{"compound": "Sn₃Si₇", "space_group": "R3m, rhombohedral", "system": "+3% uniaxial strain along [11-20], other dimensions held", "method": "PBEsol", "density of states within about 0.2 eV of the Fermi energy [states/eV per atom]": 0.054, "strain energy [meV/atom]": 8.052, "uniaxial stress σ (positive in tension) [GPa]": 3.572}
{"compound": "Fe₃Co₂Pt", "space_group": "P4/mmm, tetragonal", "method": "PBE", "density of states within about 0.2 eV of the Fermi energy [states/eV per atom]": 0.706, "degree of spin polarisation around E_F [%]": -53.71, "largest atomic spin magnetic moment [Bohr magnetons]": 2.802}
{"compound": "Ni₂Ga", "space_group": "P6₃/mmc, hexagonal", "method": "PBEsol", "remark": "doubtful", "density of states within about 0.2 eV of the Fermi energy [states/eV per atom]": 0.484}
{"compound": "WSiC2", "space_group": "R3m", "method": "r2SCAN+rVV10", "density of states within about 0.2 eV of the Fermi energy [states/eV per atom]": 0.389, "average electron speed at the Fermi level [10⁵ m/s]": 3.461}
{"compound": "L12 LiAu₃", "method": "r2SCAN", "remark": "doubtful", "density of states within about 0.2 eV of the Fermi energy [states/eV per atom]": 0.255}
{"compound": "AgCuAl", "space_group": "Imm2, orthorhombic", "system": "+2% uniaxial strain along [001]", "method": "PBEsol", "density of states within about 0.2 eV of the Fermi energy [states/eV per atom]": 0.240, "average electron speed at the Fermi level [10⁵ m/s]": 10.83}
{"compound": "HfCu", "space_group": "Cm", "method": "PW91", "density of states within about 0.2 eV of the Fermi energy [states/eV per atom]": 0.848}
{"compound": "HfZrSi₄", "space_group": "F222, orthorhombic", "method": "LDA", "density of states within about 0.2 eV of the Fermi energy [states/eV per atom]": 0.328}
{"compound": "NiAl2", "space_group": "P-3m1", "method": "MS2", "density of states within about 0.2 eV of the Fermi energy [states/eV per atom]": 0.402}
{"compound": "ScGe₂BiO₆", "space_group": "Amm2, orthorhombic", "method": "r2SCAN", "density of states within about 0.2 eV of the Fermi energy [states/eV per atom]": 0.398}
{"compound": "VIr₃", "space_group": "Pm3̄m, cubic", "method": "LDA", "density of states within about 0.2 eV of the Fermi energy [states/eV per atom]": 0.565, "average electron speed at the Fermi level [10⁵ m/s]": 4.743}
{"compound": "Ba₂Fe₂OS₂F₂", "space_group": "I4/mmm, tetragonal", "system": "-2.4% uniaxial strain along [001]", "method": "PBEsol", "remark": "doubtful: the average over energy may be far from the value at the Fermi level itself, and can even change the other way", "density of states within about 0.2 eV of the Fermi energy [states/eV per atom]": 0.453, "degree of spin polarisation around E_F [%]": -40.26}
{"compound": "Ni4AuCuSn2", "space_group": "Amm2", "system": "+0.5% uniaxial strain along [100]", "method": "WC", "density of states within about 0.2 eV of the Fermi energy [states/eV per atom]": 0.592}
{"compound": "Ni3Fe", "space_group": "P-6m2", "method": "WC", "density of states within about 0.2 eV of the Fermi energy [states/eV per atom]": 1.210, "average electron speed at the Fermi level [10⁵ m/s]": 2.483, "degree of spin polarisation around E_F [%]": -67.06, "largest atomic spin magnetic moment [Bohr magnetons]": 2.478, "lab value": "Ni3Fe (Pm-3m): ordered moment 2.97 μB (for Fe, neutron diffraction)"}
{"compound": "T′-phase Eu₂CuO₄", "method": "PBE", "density of states within about 0.2 eV of the Fermi energy [states/eV per atom]": 1.083, "degree of spin polarisation around E_F [%]": 91.31, "largest atomic spin magnetic moment [Bohr magnetons]": 6.032}
{"compound": "ZrRuSi₄", "space_group": "Amm2, orthorhombic", "method": "PBEsol", "remark": "doubtful", "density of states within about 0.2 eV of the Fermi energy [states/eV per atom]": 0.151}
{"compound": "Ag₂Cd", "space_group": "I4/mmm, tetragonal", "system": "+1.5% biaxial strain in the (001) plane", "method": "WC", "density of states within about 0.2 eV of the Fermi energy [states/eV per atom]": 0.286}
{"compound": "Ru₂CuAl₆", "space_group": "C2/m, monoclinic", "method": "r2SCAN", "density of states within about 0.2 eV of the Fermi energy [states/eV per atom]": 0.201}
{"compound": "α-ThSi₂", "method": "r2SCAN+SOC", "density of states within about 0.2 eV of the Fermi energy [states/eV per atom]": 0.649}
{"compound": "CuI2", "space_group": "P4/mmm", "method": "PBE+D3(BJ)", "remark": "doubtful", "density of states within about 0.2 eV of the Fermi energy [states/eV per atom]": 0.567, "average electron speed at the Fermi level [10⁵ m/s]": 5.807}
{"compound": "Ti₂NbN₃", "space_group": "I4/mmm, tetragonal", "system": "+1.2% biaxial strain in the (001) plane", "method": "PBEsol", "density of states within about 0.2 eV of the Fermi energy [states/eV per atom]": 0.433, "strain energy [meV/atom]": 6.137, "mean in-plane stress σ_∥ (positive = tensile) [GPa]": 8.307}
{"compound": "Na₂MnNiO₄", "space_group": "I4̄m2, tetragonal", "method": "PBE", "density of states within about 0.2 eV of the Fermi energy [states/eV per atom]": 0.272, "degree of spin polarisation around E_F [%]": 25.99, "largest atomic spin magnetic moment [Bohr magnetons]": 3.360}
{"compound": "C15 NaAu₂", "method": "PBEsol", "density of states within about 0.2 eV of the Fermi energy [states/eV per atom]": 0.228, "VRH shear modulus G [GPa]": 32.33, "isotropic Young's modulus in the Voigt–Reuss–Hill (VRH) scheme [GPa]": 86.39, "c11 [GPa]": 118.5, "c12 [GPa]": 72.53, "c44 [GPa]": 40.67}
{"compound": "P₂OTe₂", "space_group": "P4/nmm, tetragonal", "method": "PBE", "density of states within about 0.2 eV of the Fermi energy [states/eV per atom]": 0.297}
{"compound": "ZrWN₂", "space_group": "R3̄m, rhombohedral", "method": "LAK", "density of states within about 0.2 eV of the Fermi energy [states/eV per atom]": 0.446, "average electron speed at the Fermi level [10⁵ m/s]": 6.314}
{"compound": "C3Si5", "space_group": "Cm", "system": "at 8 GPa", "method": "r2SCAN", "density of states within about 0.2 eV of the Fermi energy [states/eV per atom]": 0.281}
{"compound": "WPBr", "space_group": "P-6m2", "method": "LDA", "density of states within about 0.2 eV of the Fermi energy [states/eV per atom]": 0.805}
{"compound": "HfVO₄", "space_group": "Cmmm, orthorhombic", "system": "-0.8% uniaxial strain along [100]", "method": "PBEsol", "density of states within about 0.2 eV of the Fermi energy [states/eV per atom]": 0.564, "degree of spin polarisation around E_F [%]": 99.99, "largest atomic spin magnetic moment [Bohr magnetons]": 1.014, "strain energy [meV/atom]": 0.718, "uniaxial stress σ (positive in tension) [GPa]": -2.696}
{"compound": "Ni₂GeSi", "space_group": "Pmc2₁, orthorhombic", "system": "+1.5% uniaxial strain along [100]", "method": "PBEsol", "density of states within about 0.2 eV of the Fermi energy [states/eV per atom]": 0.265, "strain energy [meV/atom]": 0.816, "uniaxial stress σ (positive in tension) [GPa]": 1.313}
{"compound": "RhCo2Ni", "space_group": "Pmm2", "system": "+2.4% uniaxial strain along [010]", "method": "PBEsol", "density of states within about 0.2 eV of the Fermi energy [states/eV per atom]": 1.058, "degree of spin polarisation around E_F [%]": -44.19, "largest atomic spin magnetic moment [Bohr magnetons]": 1.906}
{"compound": "CdMn₃Te₄", "space_group": "P3̄m1, trigonal", "system": "+2% uniaxial strain along [11-20]", "method": "PBE", "remark": "not the ground state", "density of states within about 0.2 eV of the Fermi energy [states/eV per atom]": 0.563, "degree of spin polarisation around E_F [%]": 19.01, "largest atomic spin magnetic moment [Bohr magnetons]": 3.989, "strain energy [meV/atom]": 1.159, "uniaxial stress σ (positive in tension) [GPa]": 0.814}
{"compound": "Pd₃Ga₂Sb₂", "space_group": "C2/m, monoclinic", "method": "PBE", "density of states within about 0.2 eV of the Fermi energy [states/eV per atom]": 0.402}